First-principles data

formula & space group & case & theory & result & experiment \\
\hline
NaBeN & P6$_3$/mmc, hexagonal & v$_{N}^{0}$, μ_N at the N-rich limit & r2SCAN meta-GGA & defect formation energy 4.36 eV & - \\
Li$_{24}$CuZn$_7$P$_4$ & P3m1, trigonal & - & r2SCAN meta-GGA & volume 13.9 Å³/atom & - \\
trigonal Ta₉CsTe₁₆ & P3̄m1 & - & r2SCAN+rVV10 & shear modulus 19 GPa; Young's modulus 47 GPa & - \\
Dy3(SeO3)4F & P63mc & - & r2SCAN meta-GGA & volume 15.7 Å³/atom & volume = 15.95 Å³/atom (diffraction) \\
FeCo$_5$ & Cmmm, orthorhombic & - & r2SCAN meta-GGA & largest atomic moment 2.99 μB; magnetisation 2.17 T; size of the spin polarisation at Fermi level 65 %; lead of parallel spins over the best other order 100 meV per magnetic atom & - \\
Sc2Zr2N3 & C2/m & (001) surface & r2SCAN meta-GGA & surface energy 2.08 J/m2 & - \\
Ca$_{23}$HgSb$_8$(BO$_3$)$_8$ & P3, trigonal & - & r2SCAN, without spin-orbit coupling, averaged at 300 K, over all directions & mean hole mass 2.16 mₑ & - \\
Sn(PO4)(OH)·H2O & P21/c & - & r2SCAN meta-GGA & density 3.49 g/cm³; energy above competing phases 76 meV/atom; cohesive energy 4.44 eV/atom & - \\
CaBeC & P4/nmm, tetragonal & - & HSEsol & computed band gap 0.00 eV & - \\
ScTiC & F-43m, cubic & - & r2SCAN meta-GGA & net moment 0.00 μB/atom & - \\
HgCdTeSe & I212121 & - & r2SCAN+rVV10 & energy of formation -0.40 eV/atom & - \\
Ti$_9$N$_7$(21-1) & P-1, triclinic & - & r2SCAN meta-GGA & work function 3.01 eV & - \\
Pd$_5$Pb$_3$(011) & P2/c, monoclinic & - & r2SCAN meta-GGA & work function 4.26 eV & - \\
CoPd$_5$Te$_4$ & C2, monoclinic & - & DFT (PBEsol) & density 9.13 g/cm³; energy above competing phases 49 meV/atom; states at Fermi level 0.46 per eV per atom & - \\
Cd4BeS5 & I-4 & - & r2SCANh & net moment 0.00 μB/atom & - \\
Ni$_2$Cu$_2$Zn$_3$Sn(110) & I-42d, tetragonal & - & RPBE & adsorption energy of H by RPBE -0.15 eV & - \\
half-Heusler TiIrAs & F-43m, cubic & - & HSE06 hybrid DFT & energy of formation -1.05 eV/atom & - \\
triclinic Al₁₃MgNaTe₂₀ & P1 & - & r2SCAN+rVV10 & shear modulus 16 GPa; Young's modulus 39 GPa & - \\
Mg6SbAsN2 & P4/mmm & - & r2SCAN+rVV10 & volume 15.5 Å³/atom & - \\
Sm$_5$ZrN$_6$ & P6$_3$/mmc, hexagonal & dilute O solute & r2SCAN meta-GGA & heat of solution of O on N's site -7.30 eV; heat of solution of O on N's site at saturation -0.37 eV; change of volume by one atom of O on N's site -2.4 Å³ & - \\
MgZr$_2$N$_3$(101) & Pnma, orthorhombic & - & r2SCAN meta-GGA & surface energy 1.65 J/m2 & - \\
Tl4Sn3O12 & P-1 & - & r2SCAN meta-GGA & volume 13.1 Å³/atom & - \\
AuGa6Br6Cl5 & P1 & - & rev-vdW-DF2 & computed band gap 1.67 eV & - \\
Mg2MoN3 & C2/m & - & r2SCAN meta-GGA & computed band gap 0.39 eV & - \\
Cu$_3$Zr$_8$N$_8$S$_6$(0001) & R-3m, rhombohedral & slab: large & r2SCAN meta-GGA & adsorption energy of H by r2SCAN 0.28 eV; adsorption energy of OH by r2SCAN 0.94 eV; adsorption energy of H less that of OH by r2SCAN -0.66 eV & - \\
Mn$_4$RuSiB$_2$(213) & I4/mcm, tetragonal & - & r2SCAN meta-GGA & surface energy 2.19 J/m2 & - \\
Pb$_2$MgTeO$_6$ & R-3, rhombohedral & - & r2SCAN+rVV10 & volume 12.6 Å³/atom & Pb2MgTeO6 (Fm-3m): volume = 12.72 Å³/atom (diffraction) \\
Ag$_8$BeAl$_7$O$_{16}$ & R-3m, rhombohedral & - & r2SCAN meta-GGA & density 6.32 g/cm³; energy above competing phases 55 meV/atom; cohesive energy 5.09 eV/atom; states at Fermi level 0.24 per eV per atom & - \\
Na$_2$Pd$_3$Pt$_3$GeSi$_3$ & Pm, monoclinic & - & r2SCAN meta-GGA & density 9.13 g/cm³; energy above competing phases 1 meV/atom; cohesive energy 4.76 eV/atom; states at Fermi level 0.25 per eV per atom & - \\
ordered Ga$_{0.5}$Al$_{0.5}$N & I-42d, tetragonal & - & an optimally tuned hybrid with spin-orbit coupling & computed band gap 4.83 eV & - \\
KSnP & P63mc & (10-10) surface & r2SCAN meta-GGA & surface energy 0.51 J/m2 & - \\
Cs2AgTaTe4 & Fddd & - & r2SCAN+rVV10 & volume 40.2 Å³/atom & - \\